DFT results

[r2SCAN+U] clinopyroxene LiGe2VO6: mean atomic volume = 11.1 A^3/atom [lab value: volume 11.04 Å³/atom (diffraction)]